Relaxed structures from a DFT study of vanadium (V, which isn't a vacancy) on Hf's site in HfSiO4 (I41/amd)

They can include metastable forms and reference structures, such as a clean host or a free molecule. Learned potentials proposed many of the starting structures, and made any amorphous part.

A periodic cell (Hf15O64Si16V, atomic moments summing to 1 μB), relaxed in r2SCAN with forces of up to 0.16 eV/Å left:
96
Lattice="6.5812 -6.5812 5.9708 6.5812 6.5812 5.9708 -6.5812 -6.5812 5.9708" pbc="T T T"
O -1.222 -1.65 2.654
O 1.223 -1.649 2.654
Si 0 -1.642 3.725
Hf 3.286 1.642 3.732
O 3.354 -2.861 4.159
O 3.33 -0.427 4.163
O 0 -2.851 4.819
O 0 -0.424 4.801
Hf 0 -4.93 5.23
Si 3.392 -1.645 5.244
O -4.504 -4.953 5.629
O 4.505 -4.953 5.63
O -2.072 -4.932 5.641
O 2.072 -4.932 5.641
O 2.076 1.644 5.634
O 4.514 1.646 5.641
O 2.147 -1.649 6.309
O 4.631 -1.641 6.337
Si -3.295 -4.939 6.715
Si 3.295 -4.939 6.716
Hf 0 -1.642 6.699
Si 3.294 1.645 6.718
Hf 6.581 4.951 6.714
V 6.581 -1.523 6.887
O 0.001 -6.138 7.115
O 6.582 -6.108 7.14
O 0.001 -3.708 7.138
O 6.582 -3.621 7.083
O 6.582 0.393 7.14
O 6.582 2.838 7.118
O -3.3 -6.152 7.802
O 3.3 -6.153 7.802
O -3.298 -3.718 7.793
O 3.298 -3.718 7.793
O 3.32 0.42 7.787
O 3.283 2.861 7.801
Hf -3.274 -8.226 8.218
Hf 3.275 -8.226 8.217
Si 0 -4.936 8.208
Si 6.582 -4.847 8.178
Hf 3.294 -1.647 8.212
Si 6.581 1.643 8.218
O -1.211 -8.171 8.616
O 1.212 -8.171 8.617
O -1.215 -1.644 8.609
O 1.216 -1.644 8.609
O 5.391 -1.63 8.606
O 7.772 -1.63 8.605
O -1.215 -4.956 9.29
O 1.216 -4.956 9.29
O 5.368 -4.889 9.277
O 7.795 -4.89 9.277
O 5.362 1.647 9.291
O 7.802 1.647 9.29
Si 0 -8.26 9.72
Hf 3.297 -4.94 9.7
Si 0 -1.656 9.699
Si 6.582 -1.637 9.719
Hf 3.279 1.642 9.703
Hf 9.885 1.642 9.705
O 3.228 -9.443 10.13
O 3.252 -7.009 10.134
O 3.296 -2.863 10.113
O 9.867 -2.863 10.112
O 3.312 -0.436 10.111
O 9.852 -0.436 10.111
O -0.001 -9.612 10.551
O 0 -2.881 10.772
O 6.581 -2.853 10.789
O 0.001 -0.451 10.794
O 6.581 -0.419 10.785
O 0.001 -7.088 10.859
Hf -0.001 -11.504 11.176
Si 3.191 -8.227 11.216
Hf -0.001 -4.968 11.183
Hf 6.582 -4.929 11.185
Si 3.292 -1.648 11.199
Si 9.871 -1.648 11.198
O 2.068 -4.935 11.611
O 4.506 -4.937 11.605
O 1.951 -8.222 12.308
O 4.434 -8.23 12.28
O 2.074 -1.647 12.275
O 4.51 -1.648 12.277
O 8.654 -1.648 12.277
O 11.09 -1.647 12.274
Si 3.288 -4.936 12.688
Hf 6.582 -1.637 12.712
O 6.582 -6.162 13.066
O 6.581 -3.723 13.116
O 3.261 -6.161 13.757
O 3.298 -3.72 13.772
Hf 3.289 -8.228 14.185
Si 6.582 -4.965 14.173
O 5.345 -5.035 15.223
O 7.818 -5.035 15.224

A periodic cell (Hf41O168Si42V, charge +1), relaxed in r2SCAN:
252
Lattice="-13.1625 0 5.9708 -6.5812 -13.1625 0 3.2906 3.2906 14.927" pbc="T T T"
O -4.649 -8.226 0.323
Si -3.293 -4.938 0.746
O -6.581 -12.634 1.145
O -6.58 -10.157 1.166
O -9.876 -12.729 1.829
O -3.302 -6.16 1.819
O -3.288 -3.723 1.827
Si -6.582 -11.426 2.238
Si -6.581 -5.027 2.238
Hf -3.29 -1.645 2.237
O -7.77 -8.226 2.583
O -5.399 -8.225 2.582
O -5.369 -1.67 2.644
O -1.212 -1.62 2.644
O -11.946 -11.514 3.32
O -7.801 -11.469 3.308
O -7.8 -4.985 3.308
O -5.362 -4.983 3.308
Hf -9.875 -11.519 3.731
Si -6.585 -8.226 3.707
Hf -9.874 -4.934 3.732
Hf -3.286 -4.933 3.73
Si -6.582 -1.66 3.729
O -9.861 -9.437 4.139
O -9.861 -7.016 4.139
O -3.31 -7.015 4.138
O -9.871 -2.862 4.146
O -3.288 -2.86 4.141
O -3.291 -0.429 4.141
O -13.185 -9.441 4.816
O -6.585 -9.436 4.789
O -13.185 -7.014 4.816
O -6.585 -7.016 4.789
O -6.583 -2.877 4.807
O -6.582 -0.439 4.804
O 0.002 -0.413 4.807
Hf -13.165 -11.523 5.224
Hf -6.582 -11.512 5.224
Si -9.879 -8.226 5.229
Hf -13.164 -4.93 5.226
Hf -6.58 -4.94 5.224
Si -9.872 -1.644 5.225
Si -3.289 -1.645 5.223
O -17.678 -11.505 5.643
O -15.243 -11.519 5.633
O -11.089 -11.511 5.635
O -8.657 -11.517 5.632
O -11.088 -4.941 5.636
O -8.655 -4.937 5.633
O -4.505 -4.935 5.632
O -2.072 -4.939 5.633
O -15.335 -8.225 6.318
O -11.104 -8.225 6.298
O -8.661 -8.225 6.305
O -4.515 -8.226 6.304
O -11.091 -1.634 6.304
O -8.655 -1.645 6.305
O -4.507 -1.647 6.302
O -2.073 -1.643 6.303
Si -16.456 -11.513 6.717
Si -9.873 -11.516 6.716
Hf -13.184 -8.223 6.71
Hf -6.586 -8.226 6.717
Si -9.871 -4.935 6.716
Si -3.287 -4.936 6.714
Hf -13.162 -1.625 6.725
Hf -6.58 -1.647 6.718
O -13.175 -10.296 7.127
O -6.583 -10.299 7.123
O -6.577 -6.153 7.123
O -13.173 -6.145 7.127
O -13.162 -3.706 7.131
O -6.575 -3.722 7.13
O -6.581 0.431 7.125
O 0.001 0.432 7.13
O -16.466 -10.29 7.789
O -9.872 -10.298 7.795
O -9.871 -6.152 7.796
O -3.289 -6.152 7.795
O -9.872 -3.717 7.794
O -3.286 -3.721 7.796
O -9.872 0.436 7.8
O -3.291 0.43 7.797
Si -13.165 -11.514 8.207
Si -6.582 -11.514 8.209
Hf -16.451 -8.226 8.221
Hf -9.878 -8.226 8.212
Hf -3.292 -8.227 8.209
Si -13.162 -4.927 8.208
Si -6.577 -4.938 8.21
Hf -9.868 -1.643 8.209
Hf -3.288 -1.645 8.207
O -14.384 -8.223 8.617
O -11.956 -8.222 8.613
O -7.799 -8.225 8.623
O -5.367 -8.224 8.623
O -11.949 -1.62 8.614
O -7.795 -1.644 8.623
O -5.362 -1.647 8.622
O -1.214 -1.647 8.622
O -18.526 -11.468 9.28
O -14.382 -11.513 9.287
O -11.949 -11.514 9.288
O -14.379 -4.935 9.287
O -11.946 -4.931 9.29
O -7.794 -4.939 9.288
O -5.361 -4.94 9.295
O 1.216 1.649 9.29
O -1.217 1.65 9.29
Hf -16.452 -11.519 9.702
Hf -9.874 -11.516 9.702
Si -13.165 -8.223 9.7
Si -6.583 -8.225 9.704
Hf -9.869 -4.935 9.7
Hf -3.285 -4.936 9.7
Si -13.161 -1.63 9.701
Si -6.578 -1.646 9.703
Si 0.002 -1.647 9.703
O -16.472 -9.436 10.108
O -9.877 -9.442 10.115
O -9.874 -7.009 10.116
O -3.289 -7.005 10.115
O -9.873 -2.86 10.112
O -3.288 -2.868 10.114
O -9.874 -0.427 10.116
O -3.29 -0.431 10.119
O -13.165 -9.44 10.78
O -6.578 -9.441 10.786
O -13.165 -7.007 10.78
O -6.581 -7.009 10.787
O -13.161 -2.851 10.777
O -6.579 -2.863 10.785
O -6.576 -0.43 10.784
O -0.004 -0.431 10.785
Hf -13.162 -11.516 11.194
Si -16.461 -8.226 11.198
Si -9.874 -8.226 11.196
Si -3.291 -8.221 11.193
Hf -13.156 -4.931 11.195
Hf -6.576 -4.936 11.196
Si -3.289 -1.651 11.191
Si -9.872 -1.646 11.195
Hf -0.001 1.645 11.194
O -17.67 -11.515 11.605
O -15.238 -11.512 11.606
O -11.076 -4.935 11.613
O -8.64 -4.936 11.612
O -4.499 -4.935 11.628
O -2.077 -4.936 11.629
O -4.507 1.642 11.61
O -2.074 1.644 11.61
O 2.073 1.647 11.61
O -15.241 -8.226 12.271
O -11.087 -8.225 12.28
O -8.656 -8.227 12.276
O -4.501 -8.208 12.282
O -4.5 -1.665 12.281
O -2.079 -1.664 12.281
O -11.086 -1.648 12.278
O -8.653 -1.65 12.274
Hf -13.162 -8.226 12.688
Hf -6.584 -8.229 12.689
Si -9.856 -4.937 12.69
Si -3.288 -4.936 12.709
Hf -13.16 -1.642 12.689
Hf -6.583 -1.643 12.688
Hf 0.004 -1.643 12.688
Si -9.873 1.646 12.688
Si -3.29 1.643 12.69
O -13.161 -10.302 13.101
O -6.578 -10.3 13.104
O -13.159 -6.151 13.101
O -6.534 -6.155 13.112
O -13.159 -3.719 13.1
O -6.534 -3.718 13.112
O -6.578 0.426 13.102
O -0.003 0.427 13.104
O -16.456 -10.3 13.769
O -9.871 -10.31 13.777
O -9.846 -6.151 13.776
O -3.289 -6.121 13.834
O -3.289 -3.753 13.835
O -9.845 -3.725 13.777
O -9.87 0.429 13.767
O -3.29 0.423 13.773
Hf -9.871 -8.234 14.182
Hf -3.291 -8.229 14.17
Si -13.152 -4.935 14.181
Si -6.492 -4.936 14.182
Hf -9.869 -1.645 14.182
Hf -3.29 -1.643 14.168
Si -6.58 1.643 14.181
Si 0 1.645 14.182
O -14.379 -8.225 14.592
O -11.944 -8.226 14.597
O -7.792 -8.229 14.591
O -5.356 -8.214 14.601
O -5.355 -1.659 14.601
O -1.225 -1.659 14.6
O -11.942 -1.647 14.596
O -7.791 -1.647 14.59
O -14.368 -4.936 15.268
O -11.931 -4.937 15.258
O -7.699 -4.938 15.278
O -5.22 -4.936 15.251
O -7.796 1.643 15.263
O -5.363 1.634 15.262
O -1.218 1.636 15.263
O 1.217 1.655 15.263
Si -13.162 -8.227 15.673
Si -6.579 -8.224 15.674
Hf -9.855 -4.94 15.665
V -3.29 -4.934 15.669
Si -6.578 -1.65 15.674
Hf -9.872 1.643 15.674
Hf -3.291 1.625 15.68
O -9.87 -9.457 16.089
O -16.453 -9.441 16.091
O -9.862 -7.016 16.085
O -3.29 -3.006 16.093
O -9.86 -2.869 16.087
O -3.29 -0.529 16.071
O -9.869 -0.433 16.086
O -6.57 -7.002 16.748
O -6.569 -2.873 16.747
O -13.167 -9.444 16.754
O -13.162 -7.011 16.757
O -13.159 -2.863 16.756
O -6.583 -0.437 16.757
Si -9.87 -8.234 17.164
Hf -13.161 -4.937 17.166
Hf -6.588 -4.937 17.18
Si -9.869 -1.65 17.165
Hf -6.585 1.642 17.165
O -11.095 -4.939 17.576
O -8.662 -4.939 17.58
O -8.657 1.646 17.582
O -4.505 1.62 17.571
O -11.088 -8.228 18.244
O -8.655 -1.653 18.248
O -11.087 -1.649 18.245
O -15.242 -8.21 18.253
Hf -13.16 -8.23 18.658
Si -9.885 -4.937 18.659
Si -9.874 1.646 18.662
O -13.206 -6.154 19.081
O -13.206 -3.718 19.08
O -6.583 2.861 19.07
O -9.873 0.435 19.746
O -9.873 2.866 19.744
Si -13.251 -4.936 20.151
O -11.951 -1.643 20.561

A periodic cell (Hf41O168Si42V, charge -1, atomic moments summing to 1.9 μB), relaxed in r2SCAN with forces of up to 0.12 eV/Å left:
252
Lattice="-13.1625 0 5.9708 -6.5812 -13.1625 0 3.2906 3.2906 14.927" pbc="T T T"
O -4.54 -8.232 0.366
Si -3.29 -4.931 0.747
O -6.582 -10.274 1.108
O -6.582 -12.727 1.179
O -9.873 -12.733 1.824
O -3.288 -6.141 1.832
O -3.29 -3.714 1.826
Si -6.583 -11.461 2.208
Si -6.58 -4.918 2.245
Hf -3.29 -1.641 2.24
O -7.802 -8.196 2.676
O -5.365 -8.196 2.676
O -5.362 -1.637 2.654
O -1.218 -1.642 2.651
O -11.948 -11.515 3.318
O -7.793 -11.485 3.312
O -7.795 -4.919 3.33
O -5.366 -4.919 3.331
Hf -9.866 -11.509 3.726
Si -6.584 -8.207 3.74
Hf -9.87 -4.936 3.733
Hf -3.291 -4.935 3.735
Si -6.58 -1.638 3.73
O -9.872 -9.44 4.144
O -9.876 -7.001 4.149
O -3.292 -7.001 4.149
O -9.873 -2.862 4.146
O -3.288 -2.858 4.146
O -3.287 -0.423 4.145
O -13.163 -9.436 4.809
O -6.584 -9.425 4.82
O -13.164 -7.005 4.81
O -6.585 -6.997 4.829
O -6.58 -2.851 4.815
O -6.582 -0.423 4.811
O 0 -0.421 4.806
Hf -13.162 -11.51 5.22
Hf -6.583 -11.506 5.21
Si -9.88 -8.222 5.221
Hf -13.163 -4.926 5.225
Hf -6.578 -4.926 5.233
Si -9.869 -1.644 5.223
Si -3.288 -1.64 5.223
O -17.656 -11.533 5.624
O -15.229 -11.515 5.638
O -11.088 -11.513 5.637
O -8.654 -11.515 5.636
O -11.089 -4.932 5.64
O -8.655 -4.931 5.643
O -4.504 -4.931 5.645
O -2.071 -4.933 5.641
O -15.262 -8.226 6.296
O -11.096 -8.223 6.303
O -8.665 -8.221 6.305
O -4.509 -8.221 6.304
O -11.083 -1.644 6.305
O -8.653 -1.643 6.304
O -4.505 -1.639 6.303
O -2.072 -1.641 6.303
Si -16.452 -11.518 6.711
Si -9.871 -11.515 6.714
Hf -13.183 -8.22 6.713
Hf -6.585 -8.219 6.722
Si -9.873 -4.933 6.719
Si -3.286 -4.934 6.723
Hf -13.163 -1.617 6.712
Hf -6.579 -1.64 6.717
O -13.165 -10.295 7.128
O -6.584 -10.295 7.129
O -13.166 -6.144 7.13
O -6.582 -6.146 7.137
O -13.161 -3.709 7.129
O -6.579 -3.713 7.134
O -6.579 0.434 7.13
O 0.001 0.431 7.126
O -16.447 -10.307 7.798
O -9.872 -10.298 7.794
O -3.287 -6.152 7.801
O -9.876 -6.149 7.798
O -9.871 -3.717 7.799
O -3.286 -3.714 7.796
O -9.87 0.429 7.795
O -3.291 0.432 7.797
Si -13.164 -11.511 8.208
Si -6.583 -11.515 8.205
Hf -16.486 -8.226 8.19
Hf -9.88 -8.225 8.208
Hf -3.294 -8.223 8.209
Si -13.162 -4.925 8.208
Si -6.579 -4.93 8.215
Hf -9.873 -1.641 8.211
Hf -3.289 -1.645 8.211
O -14.39 -8.221 8.613
O -11.954 -8.222 8.621
O -7.804 -8.219 8.622
O -5.37 -8.223 8.623
O -11.943 -1.643 8.623
O -7.797 -1.64 8.622
O -5.366 -1.64 8.623
O -1.212 -1.642 8.621
O -18.535 -11.486 9.282
O -14.379 -11.515 9.289
O -11.946 -11.511 9.288
O -14.376 -4.926 9.29
O -11.945 -4.93 9.29
O -7.798 -4.93 9.29
O -5.361 -4.932 9.289
O -1.219 1.644 9.284
O 1.214 1.646 9.286
Hf -16.462 -11.509 9.695
Si -13.176 -8.222 9.695
Si -6.588 -8.223 9.702
Hf -9.866 -4.934 9.706
Hf -3.286 -4.931 9.718
Si -13.162 -1.638 9.698
Si -6.582 -1.642 9.703
Si 0.003 -1.644 9.703
Hf -3.291 1.647 9.703
O -16.46 -9.441 10.116
O -9.876 -9.442 10.114
O -9.874 -7.008 10.116
O -3.29 -7.014 10.127
O -9.87 -2.859 10.117
O -3.288 -2.847 10.099
O -9.873 -0.425 10.115
O -3.291 -0.425 10.122
O -13.17 -9.439 10.778
O -6.602 -9.447 10.772
O -13.169 -7.006 10.778
O -6.582 -7.008 10.782
O -13.161 -2.854 10.781
O -6.588 -2.858 10.783
O -6.578 -0.425 10.781
O -0.002 -0.427 10.781
Hf -13.166 -11.515 11.192
Si -16.457 -8.222 11.191
Si -9.872 -8.226 11.195
Si -3.291 -8.244 11.198
Hf -13.161 -4.931 11.195
Hf -6.561 -4.932 11.203
Si -9.87 -1.641 11.194
Si -3.29 -1.648 11.198
Hf -0.002 1.647 11.194
O -17.673 -11.518 11.603
O -15.239 -11.516 11.605
O -11.083 -4.933 11.609
O -8.648 -4.935 11.61
O -4.499 -4.887 11.594
O -2.075 -4.888 11.592
O -4.51 1.643 11.607
O -2.078 1.64 11.605
O 2.075 1.65 11.605
O -4.529 -8.3 12.243
O -15.239 -8.224 12.272
O -11.091 -8.226 12.271
O -8.656 -8.226 12.274
O -4.507 -1.662 12.274
O -2.073 -1.662 12.275
O -11.087 -1.643 12.273
O -8.654 -1.643 12.275
Si -16.457 -11.517 12.682
Hf -13.165 -8.222 12.684
Hf -6.567 -8.226 12.687
Si -3.287 -4.955 12.701
Si -9.864 -4.935 12.688
Hf -0.005 -1.651 12.689
Hf -13.161 -1.639 12.686
Hf -6.575 -1.648 12.69
Si -3.293 1.63 12.69
O -13.163 -10.298 13.098
O -6.593 -10.306 13.094
O -13.157 -6.148 13.098
O -6.552 -6.147 13.101
O -13.156 -3.716 13.1
O -6.563 -3.72 13.108
O -6.585 0.431 13.097
O 0.001 0.427 13.099
O -3.288 -6.292 13.557
O -16.457 -10.299 13.757
O -9.874 -10.308 13.763
O -9.866 -6.152 13.767
O -3.288 -3.767 13.808
O -9.865 -3.718 13.767
O -9.873 0.43 13.763
O -3.291 0.415 13.767
Hf -9.871 -8.229 14.176
Hf -3.29 -8.184 14.184
Si -13.153 -4.933 14.182
Si -6.525 -4.937 14.197
Hf -3.29 -1.696 14.197
Hf -9.871 -1.644 14.179
Si -6.583 1.647 14.178
Si -0.002 1.644 14.178
O -14.377 -8.224 14.589
O -11.946 -8.221 14.588
O -7.805 -8.226 14.594
O -5.378 -8.242 14.58
O -11.944 -1.641 14.592
O -7.799 -1.642 14.595
O -5.369 -1.634 14.59
O -1.211 -1.636 14.591
O -14.373 -4.934 15.256
O -11.935 -4.934 15.258
O -7.774 -4.936 15.253
O -5.332 -4.94 15.294
O -7.8 1.647 15.256
O -5.367 1.646 15.257
O -1.217 1.647 15.259
O 1.213 1.645 15.259
Si -13.161 -8.223 15.671
Si -6.582 -8.227 15.668
Hf -9.856 -4.937 15.672
Si -6.58 -1.64 15.673
Hf -3.292 1.639 15.665
Hf -9.874 1.651 15.668
V -3.291 -4.824 15.817
O -16.453 -9.442 16.061
O -9.874 -9.442 16.083
O -9.871 -7.01 16.084
O -9.868 -2.859 16.085
O -3.29 -2.82 16.082
O -9.873 -0.427 16.085
O -3.289 -0.408 16.097
O -13.147 -9.446 16.742
O -13.162 -7.008 16.75
O -6.59 -7.017 16.754
O -13.153 -2.859 16.752
O -6.584 -2.85 16.758
O -6.583 -0.422 16.752
Hf -6.551 -4.936 17.147
Si -9.874 -8.226 17.165
Hf -13.172 -4.933 17.169
Si -9.873 -1.643 17.166
Hf -6.581 1.651 17.165
O -11.087 -4.932 17.578
O -8.651 -4.931 17.572
O -4.506 1.649 17.578
O -8.657 1.651 17.576
O -15.216 -8.3 18.214
O -11.091 -8.222 18.244
O -11.09 -1.645 18.244
O -8.656 -1.641 18.245
Hf -13.178 -8.225 18.658
Si -9.868 -4.93 18.654
Si -9.872 1.656 18.661
O -13.189 -6.148 19.07
O -13.179 -3.721 19.077
O -6.569 2.858 19.066
O -9.872 0.43 19.732
O -9.872 2.858 19.752
Si -13.219 -4.937 20.165
O -11.944 -1.643 20.565

A periodic cell (Hf41O168Si42V, charge -2, atomic moments summing to 2.7 μB), relaxed in r2SCAN with forces of up to 0.10 eV/Å left:
252
Lattice="-13.1625 0 5.9708 -6.5812 -13.1625 0 3.2906 3.2906 14.927" pbc="T T T"
O -4.465 -8.227 0.37
Si -3.289 -4.934 0.746
O -6.581 -10.353 1.128
O -6.58 -12.779 1.198
O -9.866 -12.739 1.823
O -3.277 -6.138 1.838
O -3.294 -3.715 1.825
Si -6.581 -11.522 2.23
Si -6.581 -4.932 2.231
Hf -3.29 -1.645 2.24
O -1.22 -1.659 2.659
O -5.358 -1.63 2.66
O -7.863 -8.228 2.796
O -5.303 -8.227 2.796
O -11.949 -11.528 3.318
O -7.792 -11.518 3.331
O -7.792 -4.935 3.332
O -5.369 -4.936 3.332
Hf -9.867 -11.507 3.729
Hf -9.867 -4.946 3.731
Hf -3.297 -4.945 3.733
Si -6.579 -1.64 3.731
Si -6.583 -8.227 3.774
O -9.871 -2.865 4.145
O -3.291 -2.864 4.148
O -3.286 -0.427 4.148
O -9.904 -9.457 4.165
O -9.904 -6.997 4.165
O -3.26 -6.996 4.166
O -13.145 -9.443 4.803
O -13.144 -7.005 4.804
O -6.579 -2.856 4.812
O -6.581 -0.427 4.815
O -0.001 -0.435 4.813
O -6.582 -9.445 4.859
O -6.582 -7.009 4.859
Hf -13.163 -11.511 5.22
Hf -6.582 -11.512 5.224
Si -9.883 -8.227 5.222
Hf -13.163 -4.932 5.222
Hf -6.579 -4.941 5.226
Si -9.869 -1.648 5.222
Si -3.289 -1.645 5.224
O -17.654 -11.532 5.624
O -15.227 -11.516 5.642
O -11.091 -11.526 5.641
O -8.655 -11.519 5.643
O -11.091 -4.925 5.643
O -8.655 -4.932 5.645
O -4.506 -4.931 5.646
O -2.071 -4.927 5.645
O -15.201 -8.226 6.271
O -11.09 -8.226 6.317
O -8.665 -8.227 6.308
O -4.501 -8.227 6.308
O -11.082 -1.652 6.306
O -8.653 -1.647 6.302
O -4.506 -1.643 6.303
O -2.072 -1.646 6.303
Si -16.452 -11.519 6.715
Si -9.874 -11.518 6.716
Hf -13.172 -8.224 6.716
Hf -6.583 -8.225 6.726
Si -9.873 -4.934 6.719
Si -3.289 -4.934 6.723
Hf -13.163 -1.631 6.708
Hf -6.58 -1.646 6.714
O -13.158 -10.302 7.129
O -6.584 -10.304 7.145
O -13.158 -6.15 7.132
O -6.586 -6.149 7.144
O -13.161 -3.717 7.13
O -6.585 -3.715 7.13
O -6.581 0.428 7.133
O 0.001 0.425 7.132
O -16.441 -10.316 7.808
O -9.874 -10.304 7.798
O -3.289 -6.153 7.797
O -9.876 -6.15 7.799
O -9.87 -3.719 7.8
O -3.289 -3.714 7.797
O -9.873 0.423 7.793
O -3.292 0.427 7.793
Si -13.163 -11.516 8.209
Hf -16.497 -8.226 8.179
Hf -9.879 -8.227 8.206
Hf -3.292 -8.224 8.21
Si -13.162 -4.932 8.208
Si -6.584 -4.93 8.213
Hf -9.874 -1.644 8.21
Hf -3.29 -1.648 8.214
Si -0.001 1.639 8.213
O -14.387 -8.228 8.61
O -11.949 -8.227 8.632
O -7.805 -8.226 8.624
O -5.37 -8.23 8.624
O -11.94 -1.66 8.631
O -7.799 -1.646 8.619
O -5.368 -1.642 8.62
O -1.212 -1.644 8.619
O -18.532 -11.519 9.301
O -14.377 -11.521 9.29
O -11.946 -11.515 9.288
O -14.375 -4.928 9.293
O -11.944 -4.935 9.289
O -7.801 -4.929 9.29
O -5.365 -4.928 9.281
O -1.219 1.635 9.29
O 1.216 1.641 9.291
Hf -16.46 -11.506 9.701
Si -13.18 -8.228 9.695
Si -6.588 -8.229 9.702
Hf -9.867 -4.936 9.707
Hf -3.29 -4.937 9.718
Si -13.162 -1.65 9.701
Si -6.584 -1.644 9.7
Si 0.004 -1.644 9.701
Hf -3.29 1.641 9.703
O -16.425 -9.456 10.136
O -9.873 -9.445 10.115
O -9.873 -7.011 10.117
O -3.291 -7.024 10.11
O -9.868 -2.861 10.118
O -3.29 -2.847 10.11
O -9.868 -0.427 10.115
O -3.292 -0.425 10.098
O -6.6 -9.45 10.773
O -13.171 -9.443 10.779
O -13.171 -7.012 10.778
O -6.588 -7.011 10.776
O -13.16 -2.865 10.784
O -6.587 -2.859 10.777
O -6.595 -0.423 10.772
O 0.016 -0.423 10.773
Si -16.447 -8.226 11.193
Si -9.871 -8.229 11.195
Si -3.291 -8.24 11.195
Hf -13.166 -4.938 11.193
Hf -6.561 -4.935 11.201
Si -9.867 -1.642 11.195
Si -3.29 -1.632 11.197
Hf -6.584 1.643 11.194
Hf 0 1.644 11.199
O -17.671 -11.524 11.613
O -15.236 -11.525 11.611
O -11.09 -4.937 11.604
O -8.659 -4.937 11.606
O -4.504 -4.936 11.569
O -2.073 -4.936 11.566
O -4.509 1.639 11.607
O -2.078 1.637 11.607
O 2.077 1.655 11.608
O -4.528 -8.281 12.241
O -4.527 -1.591 12.243
O -2.054 -1.59 12.243
O -15.235 -8.227 12.283
O -11.092 -8.23 12.267
O -8.656 -8.228 12.274
O -11.087 -1.643 12.27
O -8.653 -1.643 12.275
Hf -13.166 -8.226 12.685
Hf -6.568 -8.221 12.687
Si -9.874 -4.938 12.687
Si -3.288 -4.936 12.686
Hf -6.566 -1.651 12.687
Hf -0.013 -1.653 12.688
Hf -13.161 -1.647 12.685
Si -9.872 1.642 12.688
Si -3.293 1.627 12.693
O -13.163 -10.3 13.1
O -6.593 -10.303 13.097
O -13.157 -6.152 13.096
O -6.581 -6.148 13.09
O -13.154 -3.72 13.098
O -6.581 -3.723 13.091
O -6.592 0.432 13.095
O 0.011 0.431 13.096
O -3.288 -6.255 13.579
O -3.289 -3.617 13.579
O -16.453 -10.303 13.763
O -9.875 -10.302 13.757
O -9.887 -6.159 13.759
O -9.886 -3.717 13.759
O -9.872 0.426 13.768
O -3.292 0.422 13.78
Hf -9.87 -8.231 14.178
Hf -3.29 -8.154 14.195
Si -13.157 -4.937 14.179
Si -6.57 -4.936 14.192
Hf -3.289 -1.719 14.197
Hf -9.868 -1.649 14.179
Si -6.584 1.645 14.179
Si 0 1.645 14.178
O -14.376 -8.229 14.592
O -11.946 -8.228 14.586
O -7.805 -8.226 14.597
O -5.379 -8.24 14.58
O -11.945 -1.645 14.588
O -7.804 -1.646 14.598
O -5.379 -1.631 14.58
O -1.201 -1.631 14.581
O -14.379 -4.935 15.245
O -7.836 -4.935 15.225
O -11.944 -4.937 15.258
O -5.409 -4.936 15.297
O -7.801 1.645 15.257
O -5.369 1.647 15.258
O -1.215 1.65 15.259
O 1.214 1.64 15.26
Si -13.159 -8.228 15.671
Si -6.581 -8.228 15.671
Hf -9.866 -4.938 15.678
Si -6.581 -1.643 15.672
Hf -9.873 1.649 15.675
Hf -3.291 1.63 15.665
V -3.293 -4.938 15.973
O -16.453 -9.447 16.067
O -9.875 -9.445 16.082
O -9.878 -7.015 16.085
O -9.877 -2.856 16.084
O -3.291 -2.811 16.056
O -9.875 -0.426 16.087
O -3.29 -0.385 16.125
O -13.148 -9.448 16.743
O -13.156 -7.011 16.746
O -13.157 -2.861 16.746
O -6.579 -0.422 16.749
O -6.595 -7.024 16.763
O -6.594 -2.846 16.764
Hf -6.54 -4.936 17.135
Si -9.875 -8.232 17.165
Hf -13.176 -4.937 17.169
Si -9.874 -1.642 17.168
Hf -6.579 1.646 17.168
O -11.083 -4.934 17.58
O -8.647 -4.935 17.564
O -8.655 1.652 17.579
O -4.509 1.658 17.584
O -15.217 -8.281 18.213
O -11.091 -8.228 18.245
O -11.091 -1.644 18.245
O -8.657 -1.635 18.245
Hf -13.176 -8.221 18.658
Si -9.857 -4.933 18.651
Si -9.87 1.664 18.665
O -13.163 -6.149 19.062
O -13.164 -3.724 19.062
O -6.572 2.858 19.069
O -9.871 0.432 19.731
O -9.87 2.868 19.751
Si -13.175 -4.936 20.162
O -11.938 -1.646 20.569
